Computed values

At the HSE06 hybrid DFT level, strontium nitride fluoride (Sr2NF) [R-3m, rhombohedral] (constrained to the Ba2NF lattice) shows a calculated Eg of 1.97 eV.

At the DFT (PBEsol) level, La4N3 [I4/mmm, tetragonal] shows a bulk modulus B of 98 GPa.

According to GFN1-xTB (tight binding), InGa5As6 [P31m] (+3% uniaxial strain along [11-20]) has a mean atomic volume of 24.5 Å3/atom.

According to r2SCAN meta-GGA, thallium gallium disulfide (TlGaS2) [I4/mcm, tetragonal] has a mean atomic volume of 25.3 Å3/atom.

According to r2SCAN+D3(BJ)-ATM, Ca2ZnO2Br2 [C2/m, monoclinic] has a mean atomic volume of 19.2 Å3/atom.

According to r2SCANh, InGa4P2As3 [R3m, rhombohedral] ((0001)-plane biaxial strain: -2.4%) has a mean atomic volume of 21.9 Å3/atom.

At the DFT-LDA level, Cd2Mg2STe3 [Pmm2] shows a harmonic mean of the directional hole effective masses of 0.272 mₑ.

According to r2SCAN meta-GGA, TiIr [Cmmm, orthorhombic] ((001) in-plane biaxial strain of +1.5%, no out-of-plane cell relaxation) (remark: without LO-TO splitting) has a highest optical phonon frequency at Γ of 288 cm⁻¹.

At the PET-MAD-S 1.6 (machine-learned potential) level, cesium trifluoride (CsF3) [R-3m, rhombohedral] shows a G_VRH of 9.24 GPa, an E_Hill of 23.92 GPa, a c11 of 37.55 GPa, a c12 of 13.27 GPa, a c13 of 3.38 GPa and a c33 of 60.09 GPa.

According to PET-OMAD-S (machine-learned potential), hafnia (HfO2) [Pca2_1, orthorhombic] (ε_[100] = +0.5%, uniaxial) has a mean phonon thermal conductivity κph at a temperature of 300 K of 10.27 W m-1 K-1 and an isotopically pure lattice thermal conductivity κ_pure at room temperature, averaged over x, y and z of 10.30 W m-1 K-1. In the lab, unstrained HfO2 (phase not stated) shows a thermal conductivity of 1.7 W/(m K).

At the PET-OMat-S (machine-learned potential) level, Sr4CdHgAs4 [Cm] (+1% biaxial strain in the (001) plane) shows a mean atomic volume of 29.8 Å3/atom.

According to HISS, cubic germanium selenide has a calculated minimum direct band gap of 0.337 eV. When GeSe (Pnma) is measured, the smallest direct gap is 1.15 eV (single crystal, room-temperature absorption).

At the r2SCAN meta-GGA level, MgFeNi2C [P4/mmm, tetragonal] (ε_[100] = -0.5%, uniaxial) (remark: doubtful) shows a lowest ω_opt(Γ) (< 0 if imaginary) of 141.8 cm⁻¹.

According to PBEsol+DMFT, Pd3Ag2AuO6 [P2/m, monoclinic] has a largest lasting magnetic moment of any d shell in the paramagnetic regime of 0.038 μB, a max. d-shell μ_inst of 0.855 μB and a m*/m_band of 1.015.

According to r2SCAN meta-GGA, Ac2NSeI [C2/m, monoclinic] has a harmonic mean of the directional hole effective masses of 1.698 mₑ.

At the MACE-MPA-0 (machine-learned potential) level, TiMo3Si2C6 [P3m1, trigonal] (ε_[0001] = +0.75%, uniaxial) shows an energy relative to the unstrained structure of 0.292 meV/atom and a uniaxial tensile stress (negative in compression) of 1.008 GPa.